LuPtBi (P42/mmc) by r2SCAN+rVV10 -> density of states within about 0.2 eV of the Fermi energy 0.420 states/eV per atom
InSc$_{2}$N$_{3}$ (Immm, #71) by DFT (PBEsol) -> atomic volume 12 Å3/atom
ordered Mo$_{0.5}$W$_{0.5}$ (P4/mmm, #123) by DFT (PBE) -> mass per unit volume 14.25 g/cm³, average nearest-neighbor distance ⟨d$_{NN}$⟩ 2.670 Å, cell length a 2.670 Å, lattice constant c 4.573 Å, average W-site bond length (12 nearest neighbors) 2.867 Å
ordered AlP$_{0.5}$As$_{0.5}$ (R3m, #160) by DFT-LDA -> lowest Γ-point phonon frequency excluding acoustic modes (imaginary reported as negative) 62.45 1/cm, average high-frequency dielectric constant 8.851, direction-averaged n(0) 2.975, birefringence Δn (n$_{e}$ − n$_{o}$) 0.000
ordered Sc$_{0.5}$Al$_{0.5}$N (Fd$\bar{3}$m, #227) by DFT-LDA -> atomic volume 10 Å3/atom
Mo$_{2}$YRbO$_{6}$ (P4/mmm, #123), using the RbYV$_{2}$O$_{6}$ cell parameters by DFT (PBE) -> average nearest-neighbor distance ⟨d$_{NN}$⟩ 2.070 Å, average Mo-site bond length (6 nearest neighbors) 1.935 Å
ordered CsI$_{0.5}$Br$_{0.5}$ (Fm$\bar{3}$m, #225), +1.6% equibiaxial strain in (001) by SevenNet-0 (machine-learned potential) -> atomic volume 48 Å3/atom
Si2CGe (P3m1), -2.4% uniaxial strain along [0001] by r2SCAN meta-GGA -> cell length a 3.468 Å, lattice constant c 5.755 Å, mass per unit volume 3.901 g/cm³, average nearest-neighbor distance ⟨d$_{NN}$⟩ 2.025 Å, shortest C nearest-neighbour distance 1.892 Å, longest C–neighbour distance in the first coordination sphere 2.067 Å
Hf$_{3}$SSe$_{5}$, ultrathin sheet by DFT-LDA -> average nearest-neighbor distance ⟨d$_{NN}$⟩ 2.588 Å, z$_{max}$ − z$_{min}$ of the atomic positions 3.164 Å, cell length a 3.658 Å, cell length b 18.99 Å, average Hf-site bond length (6 nearest neighbors) 2.614 Å
γ-HMnO$_{2}$ (P2$_{1}$/c, #14) by MACE-MPA-0 (machine-learned potential) (remark: not the ground state) -> atomic volume 9 Å3/atom; vs experiment: volume 8.45 Å³/atom (diffraction)
InSbS$_{3}$, ultrathin sheet, using the InSbSe$_{3}$ cell parameters by HSE06@PBE (remark: doubtful) -> conduction band minimum below the vacuum level 5.0 eV
marcasite-type OsP2 (Pnnm) by DFT (PBE) -> atomic volume 15 Å3/atom; vs experiment: volume 14.45 Å³/atom (120 K, diffraction)
Ta$_{3}$Si$_{3}$C$_{5}$ (Cm, #8) by PET-OMat-S (machine-learned potential) (remark: without LO-TO splitting) -> highest Γ-point phonon frequency 857 1/cm
BN (boron nitride) (F$\bar{4}$3m, #216), under an applied pressure of 4.5 GPa by GW (G₀W₀@PBE) -> computed lowest direct bandgap 11.11 eV; vs experiment: BN (hexagonal (layered), P63/mmc): smallest direct gap 6.42 eV (film, 300 K, photocurrent excitation spectroscopy)
α-lithium aluminate, +2% biaxial strain in (0001), no Poisson relaxation by SevenNet-0 (machine-learned potential) (remark: without LO-TO splitting) -> highest Γ-point phonon frequency 641 1/cm
NbC (niobium carbide) (P6$_{3}$mc, #186), under an applied pressure of 10 GPa by r2SCAN meta-GGA -> density of states within about 0.4 eV of the Fermi energy 0.464 states/eV per atom